According to DFT-PBE, tetragonal Pd₂YP₂ (I4/mmm, No. 139) has a theoretical band gap of 0.00 eV. According to DFT-HSE06, LaTaO2F4 (P21/m) has a theoretical band gap of 5.67 eV. According to DFT-HSE06, half-Heusler BiNiLu has a theoretical band gap of 0.21 eV. According to DFT-PBE, cubic TaPa₃ (Pm-3m, No. 221) has a theoretical band gap of 0.00 eV. According to DFT-PBEsol, orthorhombic RuScSi (Pnma, No. 62) has a theoretical band gap of 0.00 eV. In the lab, it shows a band gap of 0 eV (a metal, no gap). According to DFT-HSE06, matlockite-type calcium hydride bromide has a theoretical band gap of 5.20 eV. At the DFT-r2SCAN level, rhombohedral barium carbonate (R3m, No. 160) shows a theoretical band gap of 5.21 eV. At the DFT-HSE06 level, KAcTe2 (R-3m) shows a theoretical band gap of 2.51 eV. At the DFT-HSE06 level, monoclinic mercury tungstate (C2/c, No. 15) shows a theoretical band gap of 3.72 eV. According to DFT-HSE06, rhombohedral MgCa₁₂O₁₃ (R-3, No. 148) has a theoretical band gap of 5.43 eV. At the DD-r2SCANH with spin-orbit coupling level, cubic TiCu₄Se₄ (P-43m, No. 215) shows a theoretical band gap of 2.05 eV. As measured, it has a smallest direct gap of 1.35 eV (cubic, Cu-disordered, powder, UV-Vis spectrophotometry). At the DFT-r2SCAN level, Li3ZnInS4 (Pmn21) shows a theoretical band gap of 2.68 eV. At the DFT-HSE06 level, rhombohedral LuRbO₂ (R-3m, No. 166) shows a theoretical band gap of 5.02 eV. At the r2SCAN+rVV10 level, trigonal HfH₂P₂O₆ (P-3m1, No. 164) shows a theoretical band gap of 5.47 eV. At the DFT-r2SCAN level, monoclinic SrP₂N₄ (P2₁, No. 4) shows a theoretical band gap of 4.61 eV. According to DFT-HSE06, orthorhombic SZO (Pnma, No. 62) has a theoretical band gap of 4.90 eV. According to r2SCAN+rVV10, trigonal Ba₃P₂H₂ (P3m1, No. 156) has a theoretical band gap of 1.24 eV. At the DFT-HSE06 level, LiOH (P4/nmm) shows a theoretical band gap of 6.13 eV. At the DFT-HSE06 level, chalcopyrite CuGaSe2 (I-42d) shows a theoretical band gap of 1.41 eV. Measurements on it find a band gap of 1.66 eV (bulk sample grown by CVD). At the DD-r2SCANH level, calcite-type AlBO3 (R-3c) shows a theoretical band gap of 10.12 eV. According to evGW0, α-LiAlO2 (R-3m) has a theoretical band gap of 10.07 eV. At the DFT-HSE06 level, rhombohedral Cu₂Ba₃H₈ (R-3m, No. 166) shows a theoretical band gap of 2.73 eV. According to DFT-HSE06, tetragonal bismuth arsenate (I4₁/a, No. 88) has a theoretical band gap of 4.37 eV. According to DFT-HSE06, orthorhombic ZnYRbTe₃ (Pnma, No. 62) has a theoretical band gap of 2.05 eV. According to DFT-HSE06, orthorhombic InCaI₃ (Cmcm, No. 63) has a theoretical band gap of 3.70 eV. According to DFT-HSE06, trigonal B₂SeS (P-3m1, No. 164) has a theoretical band gap of 2.63 eV. At the DFT-HSE06 level, KTlF2 (P21/c) shows a theoretical band gap of 4.44 eV. At the DFT-HSE06 level, rhombohedral Pt₃B₁₂S₈ (R-3m, No. 166) shows a theoretical band gap of 0.71 eV. According to DFT-r2SCAN, Ba2CeO4 (Pbam) has a theoretical band gap of 2.59 eV. According to r2SCANh, monoclinic Nb₂Ba₅O₁₀ (C2, No. 5) has a theoretical band gap of 3.84 eV. According to DFT (LDA), tetragonal AlReSi (P4/nmm, No. 129) has a theoretical band gap of 0.35 eV. At the DFT-HSE06 level, tetragonal TiPb₃O₆ (I4mm, No. 107) shows a theoretical band gap of 2.40 eV.